At the PBE+D3(BJ) level, an ultrathin sheet of TiSnSe4 in P21/m (1 monolayer) shows an E_vac − E_VBM of 5.5 eV.

At the HSE06@PBE level, a neutral Ge vacancy in a sheet of SnGeS4 (24-atom cell) shows an E_vac − E_VBM of 6.7 eV.

As measured, GeS (orthorhombic layered, Pnma) has an ionisation energy of 5.74 eV (XPS). At the rev-vdW-DF2 level, an ultrathin sheet of α-germanium monosulfide (N = 4 layers) shows an E_vac − E_VBM of 5.1 eV.

According to rev-vdW-DF2, an ultrathin sheet of MoSSe in P3m1 (N = 4 layers) (remark: doubtful) has an E_vac − E_VBM of 6.0 eV.

According to PBE+D3(BJ), an ultrathin sheet of 6R-lead iodide in R-3m (1 monolayer) has an E_vac − E_VBM of 6.3 eV.

At the vdW-DF level, an ultrathin sheet of WMoTe4 in Pmma (1 monolayer) shows an E_vac − E_VBM of 4.8 eV.

At the LDA level, the Ga2AlSb3(11-20) surface in P3m1 (6.6 Å thick layer) shows an E_vac − E_VBM of 4.8 eV.

At the RPBE level, a sheet of Hf2S2TeSe shows an E_vac − E_VBM of 5.1 eV.

According to PBE, the SrCaBr4(11-20) surface in R-3m (10.4 Å thick layer) has an E_vac − E_VBM of 6.0 eV.

At the PBEsol level, the (010) surface of GeSiO4 in P21/c (4.4 Å film) shows an E_vac − E_VBM of 8.6 eV.

According to r2SCAN+rVV10, a sheet of molysite (FeCl3) in R-3 (3 layers) (remark: not the ground state) has an E_vac − E_VBM of 7.9 eV.

In experiments on the (10-10) surface of ZnO (P63mc), the ionisation energy is 8 eV ((10-10) face). According to PW91, the wurtzite zinc oxide(10-10) surface in P63mc (5.6 Å thick layer) has an E_vac − E_VBM of 5.9 eV.

At the HSE06@PBE level, an ultrathin sheet of PbSiAsSb in R3m (1 monolayer) (remark: doubtful) shows an E_vac − E_VBM of 5.0 eV.

According to PBE, the MgZnO2(11-20) surface in P3m1 (8.2 Å thick layer) has an E_vac − E_VBM of 5.8 eV.

At the r2SCAN level, a sheet of SnTe in R-3m (2 layers) shows an E_vac − E_VBM of 4.3 eV.

According to PBE+rVV10L, the zinc-blende indium nitride(110) surface (5.4 Å thick layer) has an E_vac − E_VBM of 5.1 eV.